Formula & Space group & Method & Formation energy [eV per atom] & experiment \\
\hline
La$_{2}$Al$_{3}$Br$_{15}$ & R32, No. 155 & r2SCAN & -1.68 & - \\
KNdTe$_{2}$ & R-3m, No. 166 & PBE & -1.42 & - \\
Rb$_{3}$SbS$_{2}$F$_{4}$ & P3m1, No. 156 & r2SCAN+rVV10 & -2.11 & - \\
RbSb & P212121 & r2SCAN+rVV10 & -0.57 & formation enthalpy -100 kJ/mol (298.15 K, National Bureau of Standards selected value) \\
MnOsP & P-6 & r2SCAN & -0.43 & - \\
KPtIO6 & P312 & r2SCAN & -0.78 & - \\
CsMgSb & P4/nmm, No. 129 & PBE & -0.59 & - \\
LiBeSi$_{3}$N$_{5}$ & Cm, No. 8 & r2SCAN & -1.27 & - \\
TiTaP & P-62m, No. 189 & PBE & -0.82 & - \\
AgNbSe₂ & P6₃/mmc & r2SCAN+D4 & -0.70 & - \\
BaCdTe$_{2}$ & I4/mcm, No. 140 & r2SCAN+rVV10 & -1.29 & - \\
Pb$_{2}$AlO$_{2}$(AsO$_{4}$) & Pmn2$_{1}$, No. 31 & r2SCAN & -1.82 & - \\
Ag$_{3}$BiCl$_{6}$ & C2/m, No. 12 & r2SCAN & -0.82 & - \\
CsLiWO$_{4}$ & P2/c, No. 13 & r2SCAN & -2.34 & - \\
Mn$_{4}$PbBi$_{3}$ & P6$_{3}$/mmc, No. 194 & r2SCAN & 0.00 & - \\
MnO & I-4m2, No. 119 & PBE+U & -2.02 & MnO (Fm-3m): formation enthalpy -385.2 kJ/mol (powder, tabulated thermochemical value) \\
Ca$_{3}$MnO$_{4}$ & Cmc2$_{1}$, No. 36 & r2SCAN+rVV10 & -2.91 & - \\
calcite-type SrCO$_{3}$ & - & r2SCAN & -2.41 & SrCO3 (Pnma): formation enthalpy -1220.1 kJ/mol, or -2.5291 eV/atom (298 K) \\
Ge$_{2}$O$_{3}$(SO$_{4}$) & P1, No. 1 & r2SCAN+U & -1.58 & - \\
LaZnSn$_{2}$ & I4/mmm, No. 139 & r2SCAN & -0.56 & - \\
Tl$_{2}$Pt$_{3}$Se$_{4}$ & Cmmm, No. 65 & r2SCAN+rVV10 & -0.40 & - \\
LiMn3O6 & Immm & r2SCAN & -2.02 & - \\
Ta$_{3}$NiSe & P4/nmm, No. 129 & r2SCAN+rVV10 & -0.37 & - \\
BaSiOS$_{2}$ & Ama2, No. 40 & r2SCAN+rVV10 & -2.20 & - \\